[LDA] SnSi3 (space group P3) (remark: doubtful: it includes the strain energy of another functional's geometry): formation energy from the elements = 0.10 eV per atom
[SevenNet-0 (machine-learned potential)] Cs4GaB3Se12 (space group P1): bulk elastic modulus = 10 GPa
[PBEsol] GaAl4Sb5(11-20) surface (space group R3m), 8.7 Å film: calculated minimum vertical band gap = 1.055 eV; vs experimental value: Al0.8Ga0.2Sb (alloy, F-43m): band gap = 1.49 eV (300 K, cast ingot, p-type 8.6e17 to 2.8e18 cm-3, optical)
[PBE] boron nitride (space group Fmm2), isolated sheet, 1 layer: electron affinity (EA) = 1.15 eV; vs experimental value: BN (cubic, F-43m): electron affinity = -0.3 eV
[HSE06] platinum(IV) sulfide (space group P-3m1), isolated sheet, 1 layer: calculated minimum vertical band gap = 2.836 eV
[PBE] alpha-quartz-type beryllium fluoride(0001) surface, 10.6 Å film: calculated E_gap = 6.81 eV
[PET-OMat-S+D3(BJ) (machine-learned potential)] GaAl3B2N6 (space group Cm), neutral B vacancy (site 2 of 2), 36-atom cell, from the pure elements: energy of formation = 7.14 eV
[PBEsol] ScInAlGaO6 (space group R3): calculated E_gap = 3.36 eV
[LDA] TaNbTiVO8 (space group Cm): electronic DOS in a window of about ±0.4 eV centered on the Fermi energy = 0.410 states/eV per atom, spin polarization near the Fermi level = 48.08 %, max. atomic spin moment m_s = 1.281 μB, alloy formation enthalpy from the Cm parent compounds Nb2TiVO8 and Ta2TiVO8 = 1.303 meV atom⁻¹
[PBEsol+D3(BJ)] MgZn3O4 (space group Pm): calculated maximum bandgap in the neighbourhood of the Fermi energy = 1.297 eV, calculated gap between the highest occupied and lowest unoccupied levels = 1.297 eV; vs experimental value: Mg0.25Zn0.75O (alloy, wurtzite, P63mc): band gap = 3.8 eV (film, 300 K, optical absorption)
[PBE] ferroelectric lithium tantalate(11-20) surface, 7.7 Å film: electron affinity (EA) = 4.00 eV
[rev-vdW-DF2] boron phosphide (space group P-6m2), isolated sheet, 2 layers: average nearest-neighbor distance ⟨d_NN⟩ = 1.854 Å, vertical distance between the top and bottom atoms = 3.656 Å, mean layer spacing = 3.643 Å
[SevenNet-0 (machine-learned potential)] MnFeIn4O8 (space group F-43m) (remark: not the ground state): bulk elastic modulus = 128 GPa
[r2SCAN+D3(BJ)] MgCuAl2 (space group Cmcm), neutral Mg vacancy, 32-atom cell, from the pure elements (remark: doubtful: it includes the strain energy of another functional's geometry): energy of formation = 1.64 eV
[PBE] GaAl2N3, slab cut parallel to the (010) plane, about 14 Å thick ({110} on the underlying cubic axes), with Sc for the outermost Al: ionization potential = 3.37 eV
[revTPSS] GeSe2 (space group Fdd2), (100) surface, 6.9 Å film (remark: doubtful: it includes the strain energy of another functional's geometry): surface energy σ = 0.28 J/m2
[PBE+D3(BJ)] Ti2Cl3Br3 (space group Pm): mean bond length at the Br site for 2-fold coordination = 2.559 Å
[AM05] NbSiC2 (space group R3m), (11-20) surface, 9.6 Å film (remark: doubtful: it includes the strain energy of another functional's geometry): surface energy σ = 1.92 J/m2
[LDA] tungsten dibromide dioxide (space group Pmma), isolated sheet, 1 layer (remark: doubtful: it includes the strain energy of another functional's geometry): formation energy from the elements = -1.75 eV per atom
[PBEsol] ZrTiS2(110) surface (space group P4mm), 4.9 Å film: average nearest-neighbor distance ⟨d_NN⟩ = 2.469 Å, slab thickness between the outermost nuclei = 3.096 Å, shortest nearest-neighbor distance = 2.409 Å
[PBE+D3(BJ)] LiNa2CuSe2 (space group P-6m2), Cl substituting for Se (next to 3 Li), 12.5% Cl (remark: doubtful): net μ_spin per cell = 0.000 μB, max. atomic spin moment m_s = 0.000 μB
[MACE-MPA-0 (machine-learned potential)] AgCuAl3 (space group P3m1): average volume per atom = 16.6 Å³/atom
[LAK] Pb2SeTe(11-20) surface (space group R-3m), 6.7 Å film: electron affinity (EA) = 4.39 eV
[SCAN] Pt3S2Se4 (space group P3m1), neutral Pt vacancy (site 3 of 3), 36-atom cell, from the pure elements (remark: doubtful: it includes the strain energy of another functional's geometry): energy of formation = 4.32 eV
[r2SCAN] CdMnTe2 (space group Cm), neutral Te vacancy (next to 3 Cd and 1 Mn), 32-atom cell, from the pure elements (remark: doubtful: it includes the strain energy of another functional's geometry): energy of formation = 2.29 eV
[PBE+D3(BJ)] MoSSe (space group Imm2): calculated minimum vertical band gap = 1.312 eV
[PBEsol] TiO2 (space group Pnma), (010) surface, 5.6 Å film: average nearest-neighbor distance ⟨d_NN⟩ = 1.805 Å, slab thickness between the outermost nuclei = 4.980 Å, shortest nearest-neighbor distance = 1.799 Å
[PBE] TiMoN2 (space group P-3m1), (10-10) surface, 9.7 Å film (remark: doubtful: it includes the strain energy of another functional's geometry): surface energy σ = 1.92 J/m2
[PET-OMat-S+D3(BJ) (machine-learned potential)] Tl3Al3Se5Te (space group Cm), Ti-on-Al substitution (site 3 of 3), 1 in 9: energy of substitution = 0.53 eV
[r2SCAN] B3 aluminum antimonide: lattice parameter a = 6.183 Å, volumetric mass density = 4.179 g cm⁻³, average nearest-neighbor distance ⟨d_NN⟩ = 2.678 Å, shortest nearest-neighbor distance = 2.678 Å; vs experimental value: a = 6.13 Å (single crystal, 300 K), density = 4.28 g/cm³
[HSE06] cadmium antimonide(001) surface (space group Pbca), 8.5 Å film: ionization potential = 4.86 eV
[SevenNet-l3i5 (machine-learned potential)] GaAl3O6 (space group R3), neutral Ga vacancy, 40-atom cell, from the pure elements: energy of formation = 8.33 eV